Simulation summary

Formula, Space group, System, Functional, Remark, Result, lab value
ZnSiN2, R3m, -1.6% biaxial strain in the (0001) plane, PBE, -, unit-cell parameter a 3.040 angstrom; c-axis lattice parameter 15.79 angstrom; ρ_calc 4.789 g/cm³; average nearest-neighbor distance 1.783 angstrom; minimum first-shell coordination distance d_min of N 1.658 angstrom; longest N–X distance (X = first-shell neighbor) 2.119 angstrom, -
ordered Ti0.5Zr0.5SeTe, Pm, -, PBE+D3(BJ), -, ⟨d⟩ from the Zr site to its 6 NNs 2.766 angstrom, -
Cd3Tl, R-3m, -, PBE, -, B_0 31 GPa, -
Cs2NaSbCl6 double perovskite, Fm-3m, -, PBEsol, -, calculated E_g^dir 3.152 eV, -
NaCl-type YBi, -, -, r2SCAN, without LO-TO splitting, highest-frequency Γ mode without LO–TO splitting 139 cm-1, -
wurtzite GaSb, P63mc, at 2 GPa, r2SCAN, -, calculated E_g^dir 0.492 eV, "GaSb (P63mc): band gap = 0.84 eV (nanostructure, monochromated valence EELS onset)"
ordered W0.5Mo0.5S1.5Te0.5, P3m1, -, LDA, -, CBM effective mass 0.54 m₀, -
ScRuP, P-62m, +2% biaxial strain in the (0001) plane, r2SCAN, -, electronic density of states near the Fermi level (within about 0.2 eV) 0.313 states/eV per atom, -
BaSrF4, P4/nmm, +1% biaxial strain in the (001) plane, PBEsol, -, cell volume per atom 18 Å³ per atom, -
ordered ZnSn0.5Ge0.5O3, R3, -, PBE, -, calculated E_g^dir 2.156 eV, -
GeBi2I2, R-3m, biaxially strained by -1.2% in the (0001) plane, PBE+D3(BJ), -, strain energy 2.239 meV/atom; average of the two in-plane principal stresses (tension taken as positive) -0.858 GPa, -
TiIn3N4, Pm-3m, -, GFN1-xTB (tight binding), -, VRH shear modulus G 103.0 GPa; modulus of elasticity (Hill average) 238.8 GPa; c11 295.2 GPa; c12 27.32 GPa; c44 86.37 GPa, -
α-TeVO4, P21/c, +1.5% uniaxial strain along [100], PBE, doubtful, direction-averaged hole mass m_h (harmonic mean) 3.497 m₀, -
Ba3SrO4, Pm-3m, +4.5% uniaxial strain along [001], GLLB-SC, -, CBM effective mass 0.55 m₀, -
PbGe7, Amm2, -, r2SCAN, -, cell volume per atom 25 Å³ per atom, -
Ca7Ni4Ge13, P4/m, -, PBE, -, largest on-site spin moment 0.000 μB, -